Calculated properties

Formula	Symmetry	System	Functional	Remark	Result	observed
Pt1 S1 Se1	-	isolated sheet, both in-plane lattice constants changed by +2%	PBEsol	doubtful	ionization energy 6.30 eV	-
rhombohedral La1 Mn1 O3	R3̄, #148	-	PBEsol	not the ground state; doubtful	electronic density of states near the Fermi level (within about 0.2 eV) 0.314 states/eV per atom; spin polarization near EF 87.81 %	-
trigonal C4 Ta5 Ti3	P3m1, #156	under biaxial strain of -3% in the (0001) plane	PBEsol	-	electronic density of states near the Fermi level (within about 0.4 eV) 0.609 states/eV per atom	-
1T-ZrSe2	P-3m1	-	B3LYP	-	calculated lowest direct bandgap 2.154 eV	smallest direct gap = 1.61 eV
rhombohedral Mo6 S8 Sb1	R3̄, #148	-	PBEsol	-	average volume per atom 17.7 A^3/atom	-
monoclinic I2 Ni1	C2/m, #12	-	r²SCAN+rVV10	-	magnetic moment 0.00 Bohr magnetons per atom	-
tetragonal Ag1 B2 Na1 Se4	I422, #97	-	PBEsol	-	formation energy from the elements -0.22 eV per atom	-
tetragonal O7 Pb3 Zr2	I4/mmm, #139	-	SevenNet-0 (machine-learned potential)	-	average volume per atom 15.7 A^3/atom	-
trigonal As2 Be2 Ca1	P3̄m1, #164	uniaxial [0001] strain of +1%	PBEsol	-	calculated lowest direct bandgap 1.206 eV	-
orthorhombic Ga1 Se1 Te1 Tl1	Amm2, #38	-	MACE-MPA-0 (machine-learned potential)	-	average volume per atom 30.6 A^3/atom	-
monoclinic Ge1 Ir3 Si3 Zr1	Pm, #6	-	PBE	-	formation energy from the elements -0.53 eV per atom	-
trigonal Au1 In2 Sb2	P3̄m1, #164	-	PBEsol	doubtful: it includes the strain energy of another functional's geometry	formation energy from the elements 0.13 eV per atom	-
trigonal C5 Ge1 Pb6	P3m1, #156	-	LDA	doubtful: it includes the strain energy of another functional's geometry	formation energy from the elements 1.38 eV per atom	-
BaY2MnO5	Immm	+0.8% uniaxial strain along [100]	PBEsol	-	magnetic moment 0.46 Bohr magnetons per atom	-
tetragonal Co3 Fe1 Ni3 Pt1	P4mm, #99	under biaxial strain of -0.5% in the (001) plane	PBE	-	magnetic moment 1.25 Bohr magnetons per atom	-
CuPt-ordered GaP₀.₅As₀.₅	R3m, #160	under biaxial strain of +2% in the (0001) plane	PBEsol	-	total energy per atom referenced to zero strain 8.636 meV/atom; average in-plane normal stress (+ tensile, − compressive) 3.265 GPa	-
O1 Sn1	-	isolated sheet, both in-plane lattice constants changed by -1%	PBEsol	-	total energy per atom referenced to zero strain 1.884 meV/atom; avg. in-plane σ2D (tension > 0) -0.841 N/m	-
orthorhombic Al2 O6 Te1	Cmmm, #65	-	PBE	-	average volume per atom 10.1 A^3/atom	-
rhombohedral Ba1 O1 Pb1 S1	R3m, #160	uniaxial [0001] strain of +1%	MACE-MPA-0 (machine-learned potential)	-	total energy per atom referenced to zero strain 0.337 meV/atom; longitudinal stress in uniaxial tension (+) or compression (−) 0.431 GPa	-
monoclinic As2 Cr2 O7	C2/m, #12	-	PBE+U	-	average volume per atom 13.7 A^3/atom	-
monoclinic As1 Li2 P1 S6	Cm, #8	-	GLLB-SC	-	conduction-band effective mass 2.67 m₀	-
VZr2NbSi4	Pmm2	-	PBEsol	-	electronic density of states near the Fermi level (within about 0.2 eV) 0.650 states/eV per atom	-
2H β-GaSe	-	-	PET-OMAD-S+D3(BJ) (machine-learned potential)	-	formation energy from the elements -0.52 eV per atom	GaSe (P-6m2): formation enthalpy = -159 kJ/mol (298 K)
Sc2AlBiO6	R3	-2% biaxial strain in the (0001) plane	PBEsol	-	average volume per atom 11.2 A^3/atom	-
monoclinic Al2 In4 P5 Sb1	Pm, #6	-	PBEsol	-	a-axis length 7.172 Å; length of lattice vector b 4.124 Å; lattice parameter c 10.10 Å; mass per unit volume 4.389 g/cm^3; mean NN distance 2.468 Å; conventional unit cell angle β 90.14 degrees	-
trigonal Cu1 F1 In1 N1	P3m1, #156	-	WC	-	average volume per atom 15.3 A^3/atom	-
MoSeTe	R3m	-	PBE+D3(BJ)	-	directional harmonic mean hole mass ⟨1/mh*⟩⁻¹ 1.064 m₀; VRH shear modulus G 37.32 GPa; E_Hill 90.76 GPa; elastic stiffness c11 158.6 GPa; elastic stiffness c12 36.85 GPa	-
Ir3NiGeSi3	Pm	-	SevenNet-l3i5 (machine-learned potential)	-	VRH shear modulus G 42.59 GPa; E_Hill 117.5 GPa; Voigt-Reuss-Hill Poisson ratio ν_VRH 0.380; aggregate compressional wave velocity VP 4.367 km s⁻¹; polycrystalline shear wave velocity 1.924 km s⁻¹; elastic Debye temperature θD 266.5 K	-
monoclinic Bi2 Fe1 O6 Ru1	C2/m, #12	at a pressure of 3 GPa	r2SCAN	-	a-axis length 5.852 Å; length of lattice vector b 5.406 Å; lattice parameter c 7.856 Å; mass per unit volume 8.965 g/cm^3; mean NN distance 2.021 Å	-
monoclinic Mg5 O6 Zn1	C2/m, #12	under biaxial strain of +1% in the (001) plane	AM05	doubtful	directional harmonic mean hole mass ⟨1/mh*⟩⁻¹ 1.614 m₀	-
rhombohedral perovskite CsGeBr₃	-	-	PBE	-	directional harmonic mean hole mass ⟨1/mh*⟩⁻¹ 0.189 m₀	-
Ta5NbSb2	P-4m2	+2% biaxial strain in the (001) plane	PBE	-	electronic density of states near the Fermi level (within about 0.2 eV) 0.421 states/eV per atom; total energy per atom referenced to zero strain 17.29 meV/atom; average in-plane normal stress (+ tensile, − compressive) 7.258 GPa	-